Formula & Symmetry & Case & Method & Remark & Result & experimental value \\
\hline
ZrS$_2$ & - & sheet & PBE & - & mean distance to the nearest neighbour 2.574 Å; height between the outermost atoms 2.900 Å; lattice constant a 3.684 Å; mean distance from the Zr site to its 6 nearest neighbours 2.574 Å & - \\
Ba2ScSbO6 & P4/mmm & P4/mmm order with 67% unlike pairs & MACE-MPA-0 (machine-learned potential) & - & energy relative to the Fm-3m order 41.39 meV/atom & - \\
orthorhombic Bi$_2$Cr$_2$Mn$_2$O$_9$ & No. 55 & - & PBE+U & - & magnetic moment 0.9 μB/atom & - \\
ScGa2PO7 & Cm & -0.75% uniaxial strain along [010] & PET-OMat-S (machine-learned potential) & - & volume 12 Å³/atom & - \\
tetragonal KNi$_2$PBr & No. 107 & at 2 GPa & PET-OMat-S (machine-learned potential) & - & volume 19 Å³/atom & - \\
hexagonal Na$_2$Se & No. 194 & at 0.5 GPa & PET-OMAD-S (machine-learned potential) & - & volume 22 Å³/atom & Na2Se (Fm-3m) at ambient pressure: volume = 26.31 Å³/atom (diffraction) \\
hexagonal GaSb & No. 186 & on the lattice of InSb & PBE+D3 & doubtful: the pseudopotential, basis or grid may have caused an error & lowest optical phonon at the zone centre (negative if imaginary) 79.83 cm⁻¹ & - \\
monoclinic CrHfF$_7$ & No. 4 & - & PBE+U & - & calculated gap between filled and empty bands at the mesh's k-points, which can be wider than the band gap (0 if under 0.1 eV) 3.32 eV & - \\
cubic Al$_3$InN$_4$ & No. 221 & -2% uniaxial strain along [110] & PBE0@PBE & - & calculated band gap 3.9 eV & - \\
WMoN2 & P63/mmc & - & LDA & - & volume 10 Å³/atom & - \\
rhombohedral GaSbPAs & No. 160 & - & MACE-MPA-0 (machine-learned potential) & - & volume 28 Å³/atom & - \\
monoclinic Cd$_2$ZnTe$_3$ & No. 8 & +1% uniaxial strain along [001] & mBJ & - & electron effective mass 0.15 m_e & - \\
monoclinic GaAlAs$_2$ & No. 8 & +1.6% biaxial strain in the (100) plane & PET-MAD-S 1.6 (machine-learned potential) & - & volume 23 Å³/atom & - \\
MgZn4O5 & R3m & +1% biaxial strain in the (0001) plane & PBEsol0 & - & calculated band gap 3.3 eV & Mg0.2Zn0.8O (wurtzite, P63mc): band gap = 3.58 eV (film, 300 K, UV-Vis transmittance and reflectance) \\
rock-salt InN & No. 225 & - & GFN1-xTB (tight binding) & - & longitudinal speed of sound in a polycrystal 5.473 km/s; transverse speed of sound in a polycrystal 3.129 km/s; elastic Debye temperature 426.1 K & InN (wurtzite, P63mc): Debye temperature = 660 K (calorimetric, calorimetry) \\
magnetite (Fe$_3$O$_4$) & No. 227 & - & r2SCAN & - & magnetic moment 0.6 μB/atom & saturation moment per atom = 0.57 μB (inverse spinel) \\
rhombohedral SnC$_4$ & No. 160 & - & LDA & doubtful: it includes the strain energy of another functional's geometry & formation energy 1.4 eV/atom & - \\
monoclinic Ta$_3$VSe$_{10}$ & No. 8 & +2% biaxial strain in the (001) plane & PBE & - & calculated band gap 0.0 eV & - \\
orthorhombic VSe & No. 63 & - & PET-OMat-S (machine-learned potential) & doubtful: it relaxed to a cell whose proportions differ from the given one's by over 8% & volume 18 Å³/atom & VSe (P63/mmc): volume = 16.59 Å³/atom (diffraction) \\
cubic Ti$_4$MgZnS$_8$ & No. 216 & - & WC & doubtful & largest spin moment on one atom 0.113 μB & - \\
2H-Ag & - & -1% biaxial strain in the (0001) plane & SCC-DFTB (tight binding) & without LO-TO splitting & highest zone-center phonon 108 cm-1 & - \\
orthorhombic TaNb$_7$N$_8$ & No. 42 & - & PBEsol & - & lattice constant a 5.866 Å; lattice constant b 11.43 Å; lattice constant c 10.16 Å; density 9.198 g/cm³; mean distance to the nearest neighbour 2.210 Å & - \\
tetragonal MnFeGe$_4$ & No. 97 & +1% biaxial strain in the (100) plane & SevenNet-l3i5 (machine-learned potential) & - & energy relative to the unstrained cell 1.461 meV/atom; mean in-plane stress, positive in tension 1.554 GPa & - \\
tetragonal ZrNi$_4$As$_2$ & No. 136 & +1% biaxial strain in the (001) plane & LDA & - & density of states within about 0.4 eV of the Fermi level 0.746 states/eV per atom & - \\